We ran MACE-MPA-0 (machine-learned potential) on VRuCoNi in Pmmm and found that its G_H is 127.2 GPa, its Young's modulus (Voigt–Reuss–Hill average) is 325.9 GPa and its polycrystalline Poisson's ratio ν (Hill average) is 0.281.

When N on the S site (4-fold site) in Co2BaS3 in Cmcm (on 1 of 12 sublattice sites) is calculated with r²SCAN, the substitutional energy is 1.49 eV.

When a neutral Al antisite on the Cu site in Al2CuPtRu2 in Cmmm (vs. pure elements, 24 atoms/cell) is calculated with HSE06 (remark: doubtful: it includes the strain energy of another functional's geometry), the E_f is -3.10 eV.

We ran PBEsol on a neutral As-site vacancy (site 2 of 2) in Al5In2P5As2 in R3m (vs. pure elements, 42 atoms/cell) (remark: doubtful: it relaxed to a cell whose proportions differ from the given one's by over 8%) and found that its E_f is 3.88 eV.

When a 2D slab of rhombohedral tungsten(IV) sulfide (1 monolayer) is calculated with evGW0@r2SCAN, the computed band-gap energy is 3.03 eV. Measurements on WS2 (R3m) find an optical gap of 2.02 eV (film, 1 layer, photoluminescence band centre).

When P on the As site in CaSr2NAs in Imma (on 1 of 8 sublattice sites) is calculated with PBEsol, the substitutional energy is 0.30 eV.

When Ca2C2At(010) in C2/c (thickness t = 8.5 Å) is calculated with r²SCAN, the average nearest-neighbor distance ⟨d_NN⟩ is 2.179 Å, the vertical distance between the film's topmost and bottommost nuclei is 7.118 Å and the minimum nearest-neighbour distance is 1.266 Å.

When the (110) surface of LaYAgCu in F-43m (7.6 Å film) is calculated with PBEsol, the WF is 3.09 eV.

We ran HSE06 on Cl on the Se site in a sheet of HfSe2 (hafnium(IV) selenide) (on 1 of 32 sublattice sites) (remark: doubtful: the k-mesh, or the interpolation on it, may be too coarse) and found that its computed widest DOS gap near the Fermi level E_F is 1.369 eV.

We ran PBEsol on a neutral C interstitial in Fe4NiGa2 in R-3m (28-atom cell, from the pure elements) and found that its E_f is 1.52 eV.

We ran HSE06 on the (100) surface of MnPdP in P4/nmm (7.3 Å film) and found that its computed band-gap energy is 0.00 eV.

When Zn2HgS2Te in P3m1 is calculated with r²SCAN, the ΔH_f is -0.56 eV/atom.

We ran PBEsol on the (100) surface plane of Sc2Te3 (scandium sesquitelluride) in Fddd (thickness t = 4.1 Å) and found that its surface energy per unit area is 0.64 J m⁻².

When AlGaPd2Mg4(11-20) in P-6m2 (thickness t = 8.8 Å) is calculated with r²SCAN, the computed band-gap energy is 0.00 eV.

When alpha-elemental tin(311) (hydrogen-terminated film, 9.9 Å thick) is calculated with r²SCAN, the electron affinity (EA) is 3.97 eV.

When Ba8SiGeBr8 in P-1 is calculated with PBEsol, the ΔH_f is -1.74 eV/atom.